At the r²SCAN level, transjordanite (dinickel phosphide) shows a mass per unit volume of 7.54 g/cm3, a decomposition energy ΔEd (compound minus competing phases) of 33 meV atom⁻¹, an atomisation energy per atom of 4.72 eV per atom and a total DOS at the Fermi energy of 0.64 per eV per atom. When Ni2P (P-62m) is measured, the density is 7.331 g/cm³ (x-ray).
At the r²SCAN level, Zr4HfN4(001) surface in I4/m, tetragonal (remark: on (001), next to Hf and Zr) shows a DFT-r2SCAN energy of side-by-side H2 dissociation products of -1.05 eV.
At the r²SCAN level, Ca2SrO3 in P-3m1, trigonal shows a V/N of 14.9 Å³ per atom.
At the HSE level, RhBiS in P213, cubic shows an enthalpy of formation of -0.59 eV per atom.
At the RPA, on RPBE's structures level, the (0001) surface of Ta2Ni3Ru3 in P-6m2 (sites: 2) shows a ΔE_ads of CO at the RPA level of -1.83 eV.
According to r²SCAN, Rh4FeSi2(101) surface in Pnma, orthorhombic has a WF of 4.43 eV.
According to r²SCAN, the (001) surface of RbPt5Ge2 in Immm has a WF of 2.92 eV.
According to rev-vdW-DF2, Sn3TeSe2 in P-3m1 has a net spin moment of 0.00 μB per atom.
According to r2SCAN+rVV10, CrTa2B2 in P4/mbm, tetragonal has a V/N of 11.2 Å³ per atom.
According to DD-RSH-CAM with spin-orbit coupling, CdZn4Te5 in P3m1 has a theoretical VBM–CBM gap of 1.95 eV.
According to a hydrogen-like model (on r2SCAN+rVV10's band mass), gallium in an interstitial position in tungstenite (tungsten disulfide) in P63/mmc, hexagonal (remark: a hydrogen-like estimate) has a donor level below the CBM (HSE06) of 0.08 eV and a deepest defect level from the nearest band edge (HSE06) of 0.08 eV.
At the r²SCAN level, Cu2Mg3Si2 in Pbcm, orthorhombic shows a net spin moment of 0.00 μB per atom.
According to r²SCAN, TiZr2C2(20-1) surface in C2/m, monoclinic has a surface energy γ of 1.88 J/m2.
According to r²SCAN, Hf3Zr2Ga3 in P63/mcm has a theoretical VBM–CBM gap of 0.00 eV.
At the r²SCAN level, aluminate sodalite Al6Sr4O12S shows an enthalpy of formation of -3.25 eV per atom.
At the r²SCAN level, LaPt5Si3 in Cmcm shows a net spin moment of 0.00 μB per atom.
At the r²SCAN level, Sc4PS3 in I4/mmm, tetragonal shows a bulk modulus of 104 GPa.
According to HSE, VY24La7O48 in R-3, rhombohedral has a theoretical VBM–CBM gap of 3.41 eV.
According to r²SCAN, Ta3C(10-11) surface in R-3m, rhombohedral has a surface energy γ of 2.95 J/m2.
At the r²SCAN level, Cu10Hf7(010) surface in Cmce, orthorhombic shows a surface energy γ of 2.07 J/m2.
According to r2SCANh, Ga2Zn3CdAg2S8 in P1, triclinic (remark: without LO-TO splitting) has a highest Γ-point phonon frequency of 367 1/cm.
At the the study of doping limits (r2SCAN, against HSE06's band edges) level, Al17O21N3 in P1, triclinic shows an n-type doping limit (E_CBM − EF) of 1.50 eV and an EF − EV at the p-type doping limit of 3.19 eV.
At the r²SCAN level, silver in an interstitial position in Sc2La2O5 in Imma, orthorhombic shows an effective volume of one added silver atom of 32.2 Å3 and a total magnetic moment of the cell with one extra Ag atom relative to the pristine cell of 1 μ_B.
According to r²SCAN, chalcopyrite zinc tin arsenide in I-42d, tetragonal has a V/N of 25.3 Å³ per atom. In experiments on it, the volume is 25.04 Å³/atom (diffraction).
According to r²SCAN, Hf3Si2 in P4/mbm has an elongation of the equilibrium crystal habit of 1, a flatness of the equilibrium crystal habit of 1.02, an area-averaged γ of the equilibrium crystal shape (ECS) of 2.18 J/m2, a 5 nm particle formation energy of -0.539 eV per atom and a Wadell sphericity of the Wulff polyhedron of 0.96.
According to r²SCAN, Nb2Fe3Ga in P63/mmc has a bulk modulus of 164 GPa.
According to r²SCAN, Zn2CaF6 in P-31m, trigonal has an enthalpy of formation of -3.13 eV per atom.
At the r²SCAN level, Pt5BaSi2 in Immm, orthorhombic shows a bulk modulus of 136 GPa.
At the G₀W₀@r2SCAN level, NaSc3H14P8O24 in P-1, triclinic shows a theoretical spin-orbit-corrected G0W0 minimum direct gap of 9.19 eV and a theoretical G0W0+SOC direct–fundamental gap difference of 0.00 eV.
According to HSE, corundum-type Ti2O3 in R-3c has a theoretical VBM–CBM gap of 0.39 eV. In experiments on it, the band gap is 0.2 eV (corundum, 298 K).
At the r²SCAN level, C15 Co2Zr shows a maximum local magnetic moment of 1.39 μ_B, a volume magnetization μ0M of 0.56 T, a magnitude of the spin polarization at the Fermi level of 33 % and an E(lowest non-FM order) − E(FM) of 47 meV per magnetic atom.
At the r²SCAN level, Al4Mg8Sr(111) surface in I4/mmm, tetragonal shows a surface energy γ of 0.76 J/m2.